First-principles data

Task: estimate the r²SCAN result for Al4AsSbBi2 (space group P2/m).
Answer: volume per atom 23 Å^3/atom

Task: estimate the r²SCAN result for TiW2 (space group Fd-3m).
Answer: DOS within ~0.2 eV of E_F 0.388 states/eV per atom, intraband plasma frequency ω_p (isotropic average) 4.661 eV, ρ_0λ averaged over transport directions 15.78 10⁻¹⁶ Ω m² and total energy with respect to the P-3m1 structure 102.6 meV atom⁻¹

Q: What does HSEsol give for Y2OH4 (space group R-3m)?
A: The B_0 is 116 GPa.

Task: estimate the MACE-MPA-0 (machine-learned potential) result for Be2CdZn2S5 (space group R3m) (+2% equibiaxial strain in (11-20)).
Answer: strain energy 6.644 meV atom⁻¹ and mean in-plane stress σ_∥ (positive = tensile) 2.751 GPa

Task: estimate the r²SCAN result for La4Pd3O8 (space group I4/mmm) (+1.6% equibiaxial strain in (001)).
Answer: strain along the (001) plane normal -0.869 %

Q: What does HSE give for BaMgAsCl (space group P4/nmm)?
A: The elastic Debye temperature θ_D is 242.8 K.

Task: estimate the LDA result for half-Heusler ZrPdSn.
Answer: volume per atom 20 Å^3/atom
When it is measured, the volume is 21.05 Å³/atom (diffraction).

Task: estimate the r²SCAN result for ordered W0.75Mo0.25Ta2 (space group Immm) (at 4 GPa).
Answer: lattice parameter a 4.573 Å, cell length b 6.476 Å, c 13.68 Å, D_calc 17.17 g/cm3, avg. NN distance r_NN 2.778 Å and shortest W–neighbor distance in the first coordination shell 2.782 Å